{"formula": "SnGeO4", "sg": "Cmmm", "case": "-0.75% uniaxial strain along [010]", "xc": "GGA-PBE", "volume [Å³ per atom]": 11.1}
{"formula": "zinc indium selenide", "sg": "Aem2", "case": "under biaxial strain of +2.4% in the (001) plane", "xc": "GGA-PBEsol", "hole mass (harmonic mean over directions) [m_e]": 0.286, "energy relative to the unstrained cell [meV/atom]": 4.286, "mean in-plane stress, positive in tension [GPa]": 1.072}
{"formula": "ScInO3", "sg": "R3c", "xc": "MACE-MPA-0 (machine-learned potential)", "bulk modulus [GPa]": 162}
{"formula": "In2AlN3", "sg": "Immm", "xc": "DFT-LDA", "volume [Å³ per atom]": 11.1}
{"formula": "TiNbO4", "sg": "P-4m2", "case": "keeping the ScNbO4 lattice", "xc": "GGA-PBE", "density of states within about 0.2 eV of the Fermi level [states/eV per atom]": 0.641, "spin polarisation near the Fermi level [%]": 88.92, "largest spin moment on one atom [μB]": 0.484}
{"formula": "Ge2SSe", "sg": "P2_1/m", "case": "uniaxially strained by -1.5% along [010]", "xc": "GW (G₀W₀@PBE)", "calculated band gap [eV]": 1.24, "experiment": "unstrained Ge2SSe (alloy, Pnma): band gap 1.38 eV (polarised absorption and photoreflectance)"}
{"formula": "L12 Pd3Fe", "xc": "GGA-PBEsol", "density of states within about 0.2 eV of the Fermi level [states/eV per atom]": 0.901, "mean Fermi velocity [10⁵ m/s]": 2.964, "spin polarisation near the Fermi level [%]": -46.17, "largest spin moment on one atom [μB]": 3.247, "experiment": "ordered moment 3.1 μB (ordered, for Fe)"}
{"formula": "Sr4As2O", "sg": "I4/mmm", "xc": "GGA-PBEsol", "calculated band gap [eV]": 1.14}
{"formula": "NaCl-type cesium iodide", "case": "under biaxial strain of -3% in the (001) plane", "xc": "MACE-MPA-0 (machine-learned potential)", "energy relative to the unstrained cell [meV/atom]": 9.992, "mean in-plane stress, positive in tension [GPa]": -0.984}
{"formula": "gallium nitride", "sg": "P6_3/mmc", "xc": "DFT-LDA", "calculated band gap [eV]": 1.21, "experiment": "GaN (P63mc): band gap 3.45 eV (298 K, direct)"}
{"formula": "Ti2SiGe3", "sg": "C2", "case": "uniaxially strained by -0.5% along [001]", "xc": "r²SCAN", "volume [Å³ per atom]": 15.3}
{"formula": "Li2AuGe", "sg": "F-43m", "case": "at 1.5 gigapascals", "xc": "PET-OMat-S (machine-learned potential)", "volume [Å³ per atom]": 14.9, "experiment": "Li2AuGe (F-43m) at ambient pressure: volume 14.68 Å³/atom (diffraction)"}
{"formula": "boron nitride", "sg": "Fmm2", "case": "uniaxially strained by -3% along [001]", "xc": "rev-vdW-DF2", "remark": "without LO-TO splitting", "highest zone-center phonon [cm⁻¹]": 1425, "experiment": "unstrained BN (hexagonal, AA' stacking, P63/mmc): highest zone-centre phonon 1366 cm⁻¹ (Raman spectroscopy)"}
{"formula": "NbP", "sg": "I41md", "case": "-3% biaxial strain in the (110) plane", "xc": "GGA-PBEsol", "volume [Å³ per atom]": 14.9}
{"formula": "B3AlN4", "sg": "P3m1", "xc": "HSE", "calculated smallest direct gap [eV]": 6.439}
{"formula": "AuMn", "sg": "Pm-3m", "xc": "WC", "remark": "not the ground state", "formation energy [eV per atom]": 0.05}